Computed values

When Sr2ZrO4 (Pbam) is calculated with r2SCAN+rVV10, the volume is 14.8 Å³/atom. When tetragonal ordered TiTa₀.₅Nb₀.₅RuAl₅ (No. 139) is calculated with SOGGA, the volume is 15.1 Å³/atom. In the lab, K2GeF6 (P-3m1) shows a volume of 14.13 Å³/atom (diffraction). We ran r2SCAN+rVV10 on K2GeF6 (Fm-3m) and found that its volume is 14.5 Å³/atom. We ran r2SCAN on monoclinic TlLa₂NaSe₂S₂ (No. 10) and found that its volume is 29.6 Å³/atom. We ran PET-OMat-S (machine-learned potential) on cubic In₄Ni₄Ca₃ (No. 217) and found that its volume is 21.6 Å³/atom. When tetragonal Al₂RhIrFe₂Hf₂ (No. 115) is calculated with PBEsol, the volume is 14.2 Å³/atom. When monoclinic PtNi₂F₈ (No. 12) is calculated with PBEsol (remark: not the ground state), the volume is 11.6 Å³/atom. We ran r2SCAN on HfZr7Au8In4 (Amm2) and found that its volume is 20.3 Å³/atom.